Compound	Space group	Case	experiment	Theory	Result
Ti$_{5}$NbMn$_{4}$	#123	spin polarisation off	-	r2SCAN	E$_{f}$ -0.03 eV atom⁻¹
Y2Rh2Si	Immm	-	-	r2SCAN	E$_{f}$ -0.97 eV atom⁻¹
ZnAlAsS	#160	-	-	r2SCAN	D$_{calc}$ 3.90 g/cm^3; formation energy ΔE$_{cp}$ relative to the most competing phases 2 meV atom⁻¹; cohesive energy E$_{c}$ 3.52 eV atom⁻¹
HfZr$_{3}$N	#31	neutral missing nitrogen atom (V$_\text{N}$)	-	r2SCAN	energy to create a vacancy of the most electronegative constituent 4.32 eV; vacancy-induced change in total magnetic moment 0.00 Bohr magnetons
columbite magnesium metaniobate	-	(310) surface plane	-	r2SCAN	E$_{surf}$ 1.20 J/m^2
Ti$_{2}$Ni$_{3}$Ge	#194	-	-	r2SCAN	D$_{calc}$ 7.45 g/cm^3; formation energy ΔE$_{cp}$ relative to the most competing phases 87 meV atom⁻¹; cohesive energy E$_{c}$ 5.05 eV atom⁻¹; total DOS at the Fermi energy 0.88 per eV per atom
SmFe6Ga6	Immm	-	-	r2SCAN	D$_{calc}$ 8.02 g/cm^3; formation energy ΔE$_{cp}$ relative to the most competing phases 18 meV atom⁻¹; total DOS at the Fermi energy 0.44 per eV per atom
Lu$_{2}$CoGa$_{4}$Ge$_{2}$	#139	-	-	r2SCAN	shear modulus G 57 GPa; modulus of elasticity 144 GPa
ordered CdTe$_{0.8}$Se$_{0.2}$	#44	-	CdTe0.8Se0.2 (alloy, F-43m): band gap 1.43 eV (photoluminescence)	DD-r2SCANH with spin-orbit coupling	theoretical band gap E$_{g}$ 1.48 eV
Ba$_{2}$Fe$_{2}$OS$_{2}$F$_{2}$	#139	-	-	r2SCAN	bulk elastic modulus 75 GPa
B3 magnesium telluride	-	-	-	an optimally tuned hybrid (PBE-based)	tuned short-range Fock exchange fraction α 42.0 %; spatial spread of the Wannier orbital on which the hybrid functional is tuned 2.84 Å²
Ti$_{2}$Ge$_{3}$	#64	(021) surface plane	-	r2SCAN	E$_{surf}$ 1.44 J/m^2